Computed values

DFT (r2SCAN) run on Al2 Cu1 Ga1 Ge2 Sc3 (Amm2) finished: DOS near EF (about ±0.2 eV) = 0.468 states/eV per atom
DFT-PBEsol run on ordered Mg0.5Cd0.5Pt (I4/mmm) finished: compression modulus = 155 GPa
DFT-PBEsol run on GaAl6Sb7 (R3m) finished: hole conductivity effective mass (directional harmonic mean) = 0.145 m₀, Hill shear modulus = 29.37 GPa, Young's modulus E in the Hill approximation = 74.48 GPa, C11 = 97.91 GPa, C12 = 34.21 GPa
mTASK run on full-Heusler TiCo2Ge, under biaxial strain of +2% in the (110) plane (remark: doubtful) finished: total magnetic moment per atom = 0.5 μB per atom [experiment: unstrained TiCo2Ge (L2_1 Heusler, Fm-3m): saturation moment per atom 0.485 μB (5 K, SQUID magnetometry)]
DFT (r2SCAN) run on Ge2 Se5 Sn4 Te1 (P3m1), -1.5% biaxial strain in (11-20), no Poisson relaxation finished: strain energy per atom = 3.129 meV/atom, average in-plane normal stress (+ tensile, − compressive) = -1.279 GPa
hybrid DFT (HSE06) run on Ni2 Si2 Yb1 (I4/mmm), under biaxial strain of +1.5% in the (100) plane finished: cell volume per atom = 15 Å3/atom
DFT-PBEsol run on As1 Nb1 P2 Ta2 (Amm2) finished: DOS near EF (about ±0.2 eV) = 0.172 states/eV per atom, Hill shear modulus = 125.2 GPa, Young's modulus E in the Hill approximation = 311.0 GPa, Poisson's ratio (Hill) = 0.241, longitudinal sound velocity vl (polycrystalline) = 5.997 km s⁻¹, transverse elastic wave velocity in the polycrystal = 3.501 km s⁻¹
PBEsol+SOC run on Cl2 O2 Sr2 Zn1 (I4/mmm) finished: calculated smallest valence-to-conduction band gap at the same k-point = 3.447 eV
r2SCAN+D3(BJ)-ATM run on S1 Te2 Zr1 (P21/m) finished: cell volume per atom = 27 Å3/atom
PBEsol on HSE06 bands + SOC run on Al3 As1 P2 (I-4m2) finished: one-third of the trace of the electron mobility tensor at 300 K = 514.3 cm²/Vs, μe,ab (300 K) = 507.6 cm²/Vs, μn (∥ c, T = 300 K) = 527.7 cm²/Vs, directionally averaged hole mobility at 300 K = 150.6 cm²/Vs, hole mobility within the (001) plane at 300 K = 159.0 cm²/Vs, out-of-plane (c-axis) hole mobility at 300 K = 133.8 cm²/Vs
mBEEF run on Mo1 V1 (Cmmm) finished: DOS near EF (about ±0.4 eV) = 0.895 states/eV per atom
rev-vdW-DF2 run on ReB2 (R-3m) finished: calculated electronic band gap = 0.0 eV
DFT (r2SCAN) run on Nb1 Ti1 V1 W1 (F-43m), under biaxial strain of +0.75% in the (001) plane finished: lowest optical-branch frequency at the BZ center (negative for an imaginary mode) = 159.3 cm^-1
PET-OMAD-S (machine-learned potential) run on Be1 Hg2 Mg1 S4 (I-42m) finished: lowest optical-branch frequency at the BZ center (negative for an imaginary mode) = 39.82 cm^-1
hybrid DFT (HSE06) run on ZnCdSn3O8 (Cm), +1.5% uniaxial strain along [010] finished: calculated smallest valence-to-conduction band gap at the same k-point = 2.969 eV
MS2 run on Al1 Au1 Nb1 (I4mm) finished: heat of formation = -0.4 eV atom⁻¹
DFT (r2SCAN) run on Ga2 S4 Sr1 (I422) (remark: without LO-TO splitting) finished: highest phonon wavenumber at q = 0 (without LO–TO splitting) = 402 cm^-1
DFT-PBEsol run on Tl2GaAl2N5 (I-4m2) finished: lowest optical-branch frequency at the BZ center (negative for an imaginary mode) = 54.09 cm^-1
PET-OMat-S (machine-learned potential) run on Ag2 Cd1 Se4 Si1 (Pmn21) finished: compression modulus = 45 GPa
PET-OMat-S (machine-learned potential) run on Al2 Ga1 N3 (I4/mmm) finished: lattice thermal conductivity (κxx + κyy + κzz)/3 at 300 K = 20.28 W/(m K), in-plane (⊥ c) lattice thermal conductivity at 300 K = 22.35 W/(m K), phonon thermal conductivity along the c-axis at 300 K = 16.14 W/(m K), average lattice thermal conductivity of the isotopically pure crystal at 300 K = 20.40 W/(m K)
hybrid DFT (HSE06) run on Ca1 Mg1 Te2 (R-3m), under biaxial strain of -1.2% in the (0001) plane finished: calculated smallest valence-to-conduction band gap at the same k-point = 3.210 eV
TASK run on 2H-MoTe2 (P63/mmc) finished: calculated smallest valence-to-conduction band gap at the same k-point = 1.137 eV [experiment: smallest direct gap 1.03 eV (room-temperature photoluminescence)]
DD-r2SCANH run on C4 Cd3 N8 Zn1 (R-3m) finished: calculated electronic band gap = 4.2 eV
SevenNet-0 (machine-learned potential) run on Mg3TiIr4 (P4/mmm) finished: compression modulus = 167 GPa